First-principles data

| Crystal | Space group | System | Method | Result | experimental value |
|---|---|---|---|---|---|
| ScTi2Ru3 | P4/mmm | (110) surface | DFT-PBEsol | surface energy γ 2.61 J/m2 | - |
| MoTe2 | P-3m1 | - | vdW-DF3-opt2 | calculated band-gap energy 0.00 eV | MoTe2 (2H): band gap = 1.0 eV (bulk, approximate value) |
| V3CoBe3B2 | P-62m | (0001) surface, NSP calculation | DFT (r2SCAN) | surface energy γ 3.30 J/m2 | - |
| LaTe3 | Cmcm | - | r²SCAN+rVV10 | ΔE_f -1.25 eV per atom | - |
| LiInSb4 | F222 | temperature: 600, bands: hse06, carriers: electrons, doping: 19 | strained cells' stresses (r²SCAN+rVV10) | longitudinal elastic modulus (AMSET input) 42 GPa | - |
| MgZnO2 | P-6m2 | - | DFT (r2SCAN) | modulus of rigidity (G) 56 GPa; Young's modulus 148 GPa | - |
| chalcopyrite-type CuPN2 | - | - | DFT (r2SCAN) | high-frequency dielectric constant ε_∞ (r2SCAN) 6.07 | - |
| Ga4Hf3Sn2O16 | C2/m | - | DFT (r2SCAN) | ΔE_f -2.62 eV per atom | - |
| RuGa2 | Fddd | temperature: 300, grain: 50 | Boltzmann equation in PET-MAD, on a structure that the potential relaxed and DFT didn't | average lattice thermal conductivity at 300 K from the Boltzmann transport equation with a machine-learned potential 6.25 W/m-K; MLIP-BTE lattice thermal conductivity κ_L in the best-conducting direction at 300 K 7.89 W/m-K; LTC in the most thermally resistive direction at 300 K from the phonon Boltzmann equation with MLIP force constants 5.05 W/m-K; max/min LTC anisotropy at 300 K (MLIP-BTE) 1.56; direction-averaged LTC in the isotopically pure limit at 300 K (MLP-based phonon BTE) 6.40 W/m-K; MLIP-predicted mean relative line width of the phonon modes at 300 K from the Peierls-Boltzmann equation 1.29 % | thermal conductivity = 7 W/(m K) (polycrystal, 95% dense, 295 K, laser flash) |
| RhGa3 | Cmcm | - | DFT (r2SCAN) | ΔE_f -0.45 eV per atom | RhGa3 (P42/mnm): formation enthalpy = -179.6 kJ/mol (powder, high-temperature direct synthesis calorimetry) |
| HfVMo | Imma | (211) surface | DFT (r2SCAN) | surface energy γ 2.61 J/m2 | - |
| In4Ga4GeSiTe8 | P-4 | - | r²SCAN+rVV10 | total magnetic moment per atom 0.00 μB per atom | - |
| Mg6HfV2O10 | P21/m | - | r²SCANh | total magnetic moment per atom 0.00 μB per atom | - |
| PdAg | P6_3/mmc | (10-10) surface | DFT (r2SCAN) | surface energy γ 1.27 J/m2 | - |
| V6CoAl | Pm-3 | - | DFT (r2SCAN) | modulus of rigidity (G) 92 GPa; Young's modulus 240 GPa | - |
| La6BiSe7 | R3 | - | r²SCAN, with independent particles | k_film(193 nm) 2.18; index of refraction of the film at 193 nm 1.69; thickness giving an optical density (OD) of 3 at a wavelength of 193 nm 49 nm | - |